First-principles data

Within hybrid DFT (HSE06), copper niobium selenide (Cu₃NbSe₄) (space group #215) (at the lattice parameters of Cu₃NbS₄) is found to have a calculated smallest direct gap of 2.554 eV. In the lab, unstrained Cu3NbSe4 (P-43m) shows a smallest direct gap of 2.45 eV (powder, optical absorption).
Within DFT (PBE), ordered Sc₀.₅Ga₀.₅N (space group #166) (biaxial ε∥ = +0.5%, (0001) plane) is found to have a calculated smallest direct gap of 2.557 eV.
alpha-germanium telluride (+2% biaxial strain parallel to (0001), zero out-of-plane strain) was studied in DFT (PBEsol), where its calculated smallest direct gap equals 0.548 eV.
zinc-blende AlP (space group F-43m) (-3% biaxial strain in the (001) plane) was studied in GW (G0W0@PBE), where its calculated smallest direct gap equals 4.253 eV. In the lab, unstrained AlP (zincblende, F-43m) shows a smallest direct gap of 3.63 eV (at zone centre, extrapolated to 0 K).
Within GW (G0W0@PBE), 2H-silicon carbide (+2.4% uniaxial strain parallel to [0001]) is found to have a calculated smallest direct gap of 5.134 eV. Experiment gives unstrained SiC (3C, F-43m) a smallest direct gap of 5.8 eV (X5v-X1c critical point transition, assigned with band calculation, reflectivity).
half-Heusler TiNiSi was studied in DFT (PBEsol), where its calculated smallest direct gap equals 1.255 eV.
ordered Ga₀.₅Al₀.₅As (space group #156) was studied in GLLB-SC, where its calculated smallest direct gap equals 1.375 eV.
rock-salt NaCl (space group Fm-3m) (at 2 GPa) was studied in GW (G0W0@PBE), where its calculated smallest direct gap equals 8.387 eV. Measurements on NaCl (Fm-3m) at ambient pressure find a band gap of 9.1 eV.
K2PdC2 (space group P-3m1) (+1.5% uniaxial strain along [0001], other dimensions held) was studied in HSE06@PBE, where its calculated smallest direct gap equals 2.444 eV. When unstrained K2PdC2 (P-3m1) is measured, the smallest direct gap is 2.55 eV (powder, diffuse reflectance).
ordered Ge₀.₁₂₅Si₀.₈₇₅ (space group #115) was studied in HSE06@PBE, where its calculated smallest direct gap equals 1.228 eV.
Within GW (G0W0@PBE), rock-salt barium telluride (1 GPa) is found to have a calculated smallest direct gap of 2.767 eV.
Within GW (G0W0@PBE), zinc-blende aluminum arsenide (space group #216) is found to have a calculated smallest direct gap of 2.970 eV. As measured, it has a smallest direct gap of 3.13 eV.
Within mBJ, KRhO2 (space group R-3m) is found to have a calculated smallest direct gap of 2.983 eV.
Within DFT (PBE), rhombohedral YOF (space group R-3m) is found to have a calculated smallest direct gap of 5.026 eV. Experimentally, it has a band gap of 7.2 eV (powder).
Within HSE06@PBE, ZnSiN2 (space group R3m) (-1.5% biaxial strain in the (0001) plane) is found to have a calculated smallest direct gap of 2.273 eV.
B3 zinc oxide (biaxial ε∥ = -1%, (001) plane) was studied in WC, where its calculated smallest direct gap equals 0.579 eV. When unstrained ZnO (zinc blende, F-43m) is measured, the band gap is 3.27 eV.